Computed values

ZrTa2ReOs2 (space group Pmma) by r²SCAN → volume 16 A^3/atom
K2NaFeO3 (space group Cmme) by r²SCAN → volume 16 A^3/atom
manganese diantimonide (space group I4/mcm) by r²SCAN → volume 22 A^3/atom
stannic oxide (space group P2/m) by HSE06 → volume 12 A^3/atom; vs observed: SnO2 (P42/mnm): volume 11.92 Å³/atom (diffraction)
YCr3(BO3)3 (space group R32) by GGA-PBE → volume 12 A^3/atom
CoFe2CrO6 (space group R3) by r2SCAN+U → volume 10 A^3/atom
TiReB (space group Cmcm) by GGA-PBE → volume 12 A^3/atom
K2CuAuCl6 (space group P-1) by HSEsol → volume 26 A^3/atom
chromium(II,III) fluoride (space group C2/c) by GGA-PBE → volume 14 A^3/atom; vs observed: volume 12.85 Å³/atom (diffraction)
LiPbBr3 (space group Pnma) by r2SCAN+rVV10 → volume 26 A^3/atom
BaLa2O4 (space group Cmcm) by r²SCAN → volume 18 A^3/atom
SrGa2Te4 (space group I422) by r²SCAN → volume 34 A^3/atom; vs observed: SrGa2Te4 (Cccm): volume 32.54 Å³/atom (diffraction)
La9Rh2Te8 (space group R-3m) by r²SCAN → volume 32 A^3/atom
BaBi2O4 (space group C2/m) by r²SCAN → volume 17 A^3/atom
CsInI2 (space group R-3m) by r2SCAN+rVV10 → volume 48 A^3/atom
LaRhIn (space group P-62m) by r²SCAN → volume 23 A^3/atom